compound, space group, case, method, remark, result, experimental value
wurtz-kesterite Li2ZnSnSe4, -, -, r2SCAN+rVV10, -, volume per atom 24 Å³ per atom, "volume 24.45 Å³/atom (296 K, diffraction)"
double perovskite barium magnesium tungstate, -, -, LAK, -, lattice parameter a 8.169 Å, "a = 8.101 Å (single crystal, 100 K, single-crystal X-ray diffraction)"
otavite (CdCO3), R-3c, -, "AM05, Reuss's bound, as under hydrostatic pressure", -, bulk modulus B0 91 GPa, "bulk modulus 97 GPa (calcite structure, powder, 300 K, high-pressure energy-dispersive XRD)"
K3GdF6, P21/c, -, BEEF-vdW, -, E_form -3.5 eV atom⁻¹, -
δ′-LiAl3, Pm-3m, -, r2SCAN meta-GGA, -, lattice parameter a 4.000 Å, "a = 4.01 Å (δ' (L1_2), precipitate in Al-Li alloys)"
wurtzite silver(I) iodide, -, -, r2SCAN+rVV10, -, lattice parameter a 4.605 Å; c lattice constant 7.538 Å, "a = 4.58, c = 7.494 Å (wurtzite, 298 K)"
chalcopyrite copper gallium disulfide, -, -, BEEF-vdW, -, E_form -0.6 eV atom⁻¹, -
cesium tetrachlorocuprate(II), Pnma, -, HSEsol, -, E_form -1.6 eV atom⁻¹, -
TiOCl, Pmmn, -, r2SCAN+rVV10, -, isotropic modulus of rigidity 27.6 GPa; aggregate Young's modulus 67.8 GPa; Poisson's ratio (polycrystalline average) 0.227; C11 84.9 GPa; C12 28.6 GPa; C13 19.5 GPa, -
rutile CrO2, P42/mnm, -, SCAN, -, E_form -2.2 eV atom⁻¹, "formation enthalpy -599 kJ/mol, or -2.07 eV/atom (298 K, thermochemical tables)"
cesium manganese tribromide, P63/mmc, -, PBE+U, in its own antiferromagnetic order, magnetization M 0.0 μ_B/atom, -
alpha-arsenic tritelluride, C2/m, -, HSEsol, -, volume per atom 28 Å³ per atom, volume 28.47 Å³/atom (diffraction)
cubic titanium tetrabromide, -, -, DFT (PBE), -, calculated energy gap 2.9 eV, -
cobalt triantimonide, Im-3, -, r2SCAN+rVV10, -, lattice parameter a 9.020 Å, "a = 9.034 Å (skutterudite, 298 K)"
pyrochlore ytterbium titanate, -, -, HSEsol, -, m_spin(Yb) 0.97 Bohr magnetons, "ordered moment 0.95 μB (for Yb, at 0.06 K, by neutron diffraction, on a powder)"
D022 VNi3, -, -, RPBE, -, E_form -0.2 eV atom⁻¹, -
WAl4, Cm, -, OFR2, -, magnetization M 0.0 μ_B/atom, -
CrP4, C2/c, -, LAK, -, E_form -0.2 eV atom⁻¹, -
alpha-cadmium phosphide, -, -, PBE0, -, volume per atom 24 Å³ per atom, Cd3P2 (Pn-3m): volume 22.25 Å³/atom (diffraction)
KF, Fm-3m, -, HSE06 hybrid DFT, without LO-TO splitting, highest phonon wavenumber at q = 0 (without LO–TO splitting) 175 cm-1, highest zone-centre phonon 185.8 cm⁻¹
antifluorite disodium oxide, -, geometry optimized with r2SCAN, diffusion Monte Carlo, -, cohesive energy 3.02 eV atom⁻¹, cohesive energy 210.3 kcal/mol (experimental atomization energy per formula unit)
dysprosium(III) sulfide, Pnma, geometry optimized with r2SCAN, PBE0, 4f levels left out, calculated minimum direct energy gap 2.19 eV, band gap 1.77 eV (orthorhombic)
β-gallium(III) oxide, C2/m, -, BEEF-vdW, -, C33 300 GPa; C44 39.1 GPa; C66 88.7 GPa, -
Mn2ZnAs2, P-3m1, -, DFT (PBE), -, lattice parameter a 3.971 Å; c lattice constant 6.628 Å, "a = 4.099, c = 6.572 Å (diffraction)"
hexagonal Na3Sb, P63/mmc, -, AM05, -, volume per atom 29 Å³ per atom, volume 29.48 Å³/atom (diffraction)
perovskite YTiO3, Pnma, -, BLYP, -, volume per atom 12 Å³ per atom, "volume 11.55 Å³/atom (293 K, diffraction)"
pyrope (Mg3Al2Si3O12), -, -, "PBEsol, Reuss's bound at 300 K, on the crystal relaxed again in that", -, bulk modulus B0 158 GPa, "bulk modulus 179 GPa (pyrope, single crystal, isothermal, static compression)"
calcium metaniobate, Pbcn, -, r2SCAN meta-GGA, -, cohesive energy 6.68 eV atom⁻¹, -
Nb2CAs MAX phase, P63/mmc, -, BLYP, -, lattice parameter a 3.399 Å; c lattice constant 12.072 Å, "a = 3.322, c = 11.911 Å (293 K, powder XRD)"
B2 HoRh, -, -, BLYP, -, volume per atom 21 Å³ per atom, volume 19.26 Å³/atom (diffraction)
Cs2Ag2TiS4, P42/mcm, -, revPBE, -, E_form -1.0 eV atom⁻¹, -
cubic Sc2O3, Ia-3, -, MS2, -, lattice parameter a 9.835 Å, a = 9.846 Å (cubic C-type (bixbyite))